First-principles data

Formula, Case, Functional, Volume [Å³/atom], lab value
MgGeO3 ilmenite, -3% uniaxial strain along [0001], DFT-PBEsol, 9.6, unstrained MgGeO3 (R-3): volume 9.67 Å³/atom (diffraction)